LaCu$_{2}$Al$_{3}$ in P6/mmm / DFT (LDA) / formation energy: -0.45 eV per atom
δ′-dititanium nitride in I4$_{1}$/amd / SevenNet-0 (machine-learned potential) / formation energy: -1.37 eV per atom; vs experiment: Ti2N (P42/mnm): formation enthalpy -397.4 kJ/mol, or -1.373 eV/atom (handbook value quoted as experimental)
AgCu$_{2}$AsTe$_{4}$ in I$\bar{4}$2m / HISS / volume: 27.9 Å³ per atom
BaMn$_{2}$Sb$_{2}$ in I4/mmm, +3% uniaxial strain along [100] / HSE12s (remark: not the ground state; doubtful) / energy relative to the unstrained cell: 6.260 meV/atom / uniaxial stress, positive in tension: 2.188 GPa
ordered Zr$_{0.25}$Ti$_{0.75}$Si$_{0.5}$Ge$_{0.5}$ in Pm / hybrid DFT (HSE06) / density of states within about 0.2 eV of the Fermi level: 0.289 states/eV per atom
Li$_{2}$GeSSe$_{2}$ in Cmc2$_{1}$ / hybrid DFT (HSE06) / calculated smallest direct gap: 2.957 eV
RbNaZrF$_{6}$ in P312 / DFT (PBEsol) / elastic constant C33: 21.87 GPa / elastic constant C44: 10.63 GPa / Poisson's ratio (Hill average): 0.304 / longitudinal speed of sound in a polycrystal: 3.274 km/s / transverse speed of sound in a polycrystal: 1.737 km/s / elastic Debye temperature: 216.0 K
AuInGe$_{2}$O$_{6}$ in R3 / SevenNet-0 (machine-learned potential) (remark: without LO-TO splitting) / highest zone-center phonon: 647 cm⁻¹
ordered HgAs$_{1.5}$P$_{0.5}$ in Pc / HISS / energy of mixing from HgP2 and HgAs2 in the Pna21 structure: 19.43 meV/atom
cubic antiperovskite Ca3AuN / MACE-MPA-0 (machine-learned potential) / volume: 22.5 Å³ per atom; vs experiment: volume 22.42 Å³/atom (diffraction)
Pb$_{7}$S$_{3}$Se$_{4}$ in R3m / hybrid DFT (HSE06) (remark: doubtful) / electron effective mass: 0.15 electron masses
Si$_{5}$GeP$_{6}$ in Cm / r2SCAN+D3(BJ) / mean distance from Si to its 4 nearest neighbours: 2.280 Å / mean distance from Ge to its 4 nearest neighbours: 2.339 Å
Ca2LaTaO6 in R-3 / DFT (PBEsol) / volume: 14.2 Å³ per atom
ordered ZnIn$_{0.5}$Ga$_{1.5}$O$_{4}$ in R$\bar{3}$m / DFT (PBEsol) / calculated band gap: 1.99 eV
V$_{3}$Ni$_{2}$ in I4/mmm, +2% uniaxial strain along [001] / DFT (PBEsol) / lowest optical phonon at the zone centre (negative if imaginary): 115.2 cm⁻¹
Ca$_{3}$SeC$_{3}$ in P$\bar{6}$m2 / SevenNet-l3i5 (machine-learned potential) / elastic constant C44: 22.56 GPa / Poisson's ratio (Hill average): 0.295 / longitudinal speed of sound in a polycrystal: 5.496 km/s / transverse speed of sound in a polycrystal: 2.962 km/s / elastic Debye temperature: 367.4 K
MgScCu$_{2}$ in P6$_{3}$/mmc / DFT (PBEsol) / density: 5.004 g/cm³ / mean distance to the nearest neighbour: 2.570 Å / lattice constant a: 4.386 Å / lattice constant c: 7.820 Å / mean distance from the Sc site to its 8 nearest neighbours: 2.783 Å
zinc indium selenide (ZnIn$_{2}$Se$_{4}$) in P$\bar{4}$2m, -2% biaxial strain in the (001) plane / DFT (PBEsol) / lowest optical phonon at the zone centre (negative if imaginary): 52.82 cm⁻¹
Ca$_{2}$MgNSb in P4/mmm / DFT (r2SCAN) / volume: 20.8 Å³ per atom
Hf3TiRh2 in P4mm, -2.25% biaxial strain in the (001) plane, other dimensions held / hybrid DFT (HSE06) / calculated band gap: 0.00 eV
HgCd$_{2}$Sn$_{2}$Te$_{5}$ in Imm2, on the lattice of HgPb2Sn2Te5 / r2SCAN+SOC / density of states within about 0.2 eV of the Fermi level: 0.279 states/eV per atom
VIrSn in F$\bar{4}$3m / PBEsol+DMFT / calculated band gap: 0.29 eV
Sc$_{3}$Co$_{6}$In$_{2}$Ga in C2/m / PET-OMat-S (machine-learned potential) / lowest optical phonon at the zone centre (negative if imaginary): 88.35 cm⁻¹
Sc$_{6}$Al$_{2}$CN in Fm$\bar{3}$m / DFT (PBEsol) / lowest optical phonon at the zone centre (negative if imaginary): 108.0 cm⁻¹ / electron-phonon coupling constant λ: 0.105 / electrons' mean free path at 300 K: 14.31 nm